First-principles data

Co3Ni [Pm-3m] was studied in DFT-r2SCAN, where its volume equals 11 Å³ per atom.
Within DFT-r2SCAN, triclinic Cr$_2$InNb$_3$ [P-1] is found to have a mass density of 8.08 g/cm^3, a decomposition energy ΔE$_d$ (compound minus competing phases) of 81 meV per atom, a cohesive energy per atom of 4.75 eV/atom and a density of states at the Fermi energy of 0.48 per eV per atom.
KFeO2 [Pbca] was studied in r2SCAN+U, where its mass density equals 3.37 g/cm^3 and its decomposition energy ΔE$_d$ (compound minus competing phases) equals -57 meV per atom.
orthorhombic GeScV$_2$ [Cmcm] was studied in DFT-r2SCAN, where its formation enthalpy equals -0.5 eV/atom.
Li6TiSi [Cmcm] was studied in DFT-r2SCAN, where its magnetization M equals 0.0 μB per atom.
Within DFT-r2SCAN, FeCoMg$_2$LiS$_5$ [P3m1, no. 156] is found to have a maximum local magnetic moment of 3.37 Bohr magnetons, a magnetic polarization J of 0.00 T, an abs(P(E$_F$)) of 0.00 % and a lowest energy among non-FM spin configurations, referenced to FM of -130 meV per magnetic atom.
Within DFT-r2SCAN, hexagonal CrGePd [P-62m] is found to have a formation enthalpy of -0.3 eV/atom.
AlTiTaN4 [Cmc21] was studied in DFT-r2SCAN, where its magnetization M equals 0.0 μB per atom.
The (0001) face of hexagonal HfZn$_3$ [P6$_3$/mmc] was studied in DFT-r2SCAN, where its E$_{vac}$ − E$_F$ equals 4.0 eV.
ZrSnGe [Cmcm] was studied in DFT-r2SCAN, where its formation enthalpy equals -0.5 eV/atom.
RhPd2 [I4/mmm] was studied in DFT-r2SCAN (remark: the magnetic order is undecided), where its maximum local magnetic moment equals 0.42 Bohr magnetons, its magnetic polarization J equals 0.22 T, its abs(P(E$_F$)) equals 35 % and its lowest energy among non-FM spin configurations, referenced to FM equals 0.0 meV per magnetic atom.
Within r2SCAN+rVV10, tetragonal AsFe$_5$N$_4$ [I-4] is found to have a volume of 12 Å³ per atom.
Within DFT-r2SCAN, tetragonal LiNiPd$_2$ [P4/mmm] (remark: the magnetic order is undecided) is found to have a maximum local magnetic moment of 1.20 Bohr magnetons, a magnetic polarization J of 0.32 T and an abs(P(E$_F$)) of 54 %.
Ag4TeO5 [I-4m2] was studied in DFT-HSE06, where its calculated electronic band gap equals 1.2 eV.
Within DFT-r2SCAN, orthorhombic O$_4$SiZn$_2$ [Pnma] is found to have a volume of 11 Å³ per atom. Experimentally, O4SiZn2 (R-3) has a volume of 12.46 Å³/atom (diffraction).
Within DFT-r2SCAN, the (100) surface of Fe5Ga2Al [I4/mmm] is found to have an E$_{vac}$ − E$_F$ of 4.7 eV.
Within DFT-r2SCAN, monoclinic Fe$_2$GaO$_6$Rb$_3$ [P2$_1$] is found to have a mass density of 4.46 g/cm^3, a decomposition energy ΔE$_d$ (compound minus competing phases) of 7 meV per atom and a cohesive energy per atom of 4.48 eV/atom.
monoclinic GaLa$_2$O$_6$Y [P2$_1$/c] was studied in DFT-r2SCAN, where its formation enthalpy equals -3.3 eV/atom.
Within derived from r2SCAN and from the RPA on formation and cohesion (on r2SCAN's orbitals), monoclinic Ga$_2$S$_3$ is found to have a shift in formation energy E$_f$ on going from DFT to RPA of -0.04 eV/atom.
Ti$_3$Mn$_3$C [Fd$\bar{3}$m, No. 227] (double counting: fixed, bands: pbesol, kelvin: 600) was studied in PBEsol+DMFT at 600 K with a fixed double counting, paramagnetic, where its E$_g$ (DMFT, paramagnetic) equals 0.0 eV, its DMFT mass renormalization equals 2.28, its γ$_{DMFT}$ per f.u. equals 54.1 mJ/(mol K²), its maximum single-axis long-lived local moment of the paramagnetic phase from DMFT equals 1.46 Bohr magnetons and its maximum DMFT instantaneous local moment √⟨m_z²⟩ equals 2.54 Bohr magnetons.
tetragonal F$_6$Li$_2$V [P4$_2$/mnm] was studied in r2SCAN+U, where its mass density equals 3.19 g/cm^3 and its decomposition energy ΔE$_d$ (compound minus competing phases) equals -37 meV per atom.
Within r2SCAN+D4, trigonal GeSb$_4$Se$_4$ [P-3m1] (remark: without spin-orbit coupling) is found to have a calculated electronic band gap of 0.0 eV.
Within r2SCAN+rVV10, orthorhombic LaRhS$_3$ [Pnma] is found to have a volume of 19 Å³ per atom.
monoclinic MoSe$_3$ [P2] was studied in r2SCAN+rVV10, where its volume equals 26 Å³ per atom.